| Compound | Symmetry | Case | measured | Method | Remark | Computed band gap [eV] |
|---|---|---|---|---|---|---|
| hexagonal CdS | - | (0001) in-plane biaxial strain of +0.5% | unstrained CdS (wurtzite, P63mc): band gap = 2.42 eV (at Γ) | GGA-PBEsol | - | 1.1 |
| Al2BP3 | P3m1 | (0001) in-plane biaxial strain of -2.4% | - | GW (G0W0 from PBE) | - | 1.3 |
| ZrW3N4 | Pm-3m | with the lattice vectors of ZrTi3N4 | - | PW91 | - | 0.0 |
| In2GaN3 | P-3m1 | - | - | optB88-vdW | - | 0.3 |
| Ni2Ga3 | P-3m1 | +2% biaxial strain in the (0001) plane | - | GGA-PBEsol | - | 0.0 |
| AlAg | P4/nmm | - | - | r²SCAN | - | 0.0 |
| wurtzite AlP | P63mc | - | AlP (F-43m): band gap = 2.45 eV (300 K, indirect absorption edge) | WC | - | 1.8 |
| BeZn2Cu3 | P-3m1 | - | - | GGA-PBEsol | - | 0.0 |
| ZrSiC2 | P3m1 | - | - | PBE0 | - | 2.2 |
| zinc-blende GaAs | - | sheared by +2.25% between the [110] and [001] axes | unstrained GaAs (cubic, F-43m): band gap = 1.4 eV (298 K) | GGA-PBEsol | - | 0.3 |
| rock-salt KF | - | - | band gap = 10.9 eV | GW (G0W0 from PBE) | - | 9.8 |
| AlBAs2 | R3m | - | - | B3LYP | - | 1.7 |
| Ga2AlPSb2 | I-4m2 | - | - | GW (G0W0 from PBE) | - | 1.1 |
| LiTlGe | F-43m | - | - | GGA-PBEsol | - | 0.0 |
| HfTi2C3 | P-3m1 | - | - | r²SCAN | - | 0.0 |
| AlBN2 | P-4m2 | - | - | LDA | - | 3.0 |
| LiScS2 | R-3m | ε_[1-100] = +0.75%, uniaxial | - | PBE0 | - | 3.2 |
| TiPtSi | F-43m | - | - | LDA | - | 0.9 |
| cubic ZnSe | - | (111) in-plane biaxial strain of -2% | unstrained ZnSe (cubic, F-43m): band gap = 2.6 eV | LDA | - | 1.1 |
| Li2CuSb | F-43m | +2% strain along the [111] axis, no transverse cell relaxation | - | mBJ | - | 0.8 |
| ScAlN2 | P-4m2 | - | - | GW (G0W0 from PBE) | - | 3.1 |
| LuScInN3 | I4mm | - | - | r²SCAN | - | 0.8 |
| cubic BAs | F-43m | - | band gap = 1.82 eV (cubic (zinc blende), single crystal, 300 K, UV-visible absorption) | PBE0 | - | 2.6 |
| Mo2SbP | P-6m2 | - | - | LDA | - | 0.0 |
| In | I4/mmm | ε_[100] = +2.4%, uniaxial | unstrained In (I4/mmm): band gap = 0 eV (a metal, no gap) | r²SCAN | - | 0.0 |
| fluorite CaF2 | - | - | band gap = 12.5 eV | GGA-PBE | - | 7.1 |
| GaAlSb2 | P-4m2 | - | - | GW (G0W0 from PBE) | - | 1.0 |
| Ga3Sb2As | I-4m2 | - | - | GGA-PBEsol | - | 0.0 |
| B1 RbF | - | - | band gap = 10.3 eV (NaCl structure) | LDA | - | 5.5 |
| zinc-blende BP | - | - | band gap = 2.0 eV (300 K) | HSE06@PBE | - | 2.0 |
| B2NAs | P-4m2 | external pressure of 3 GPa | - | rev-vdW-DF2 | doubtful: the gap is so narrow that the bands may be crossed or inverted | 0.1 |
| pyrite-type CuS2 | - | - | band gap = 0 eV (a metal, no gap) | HSE | - | 0.0 |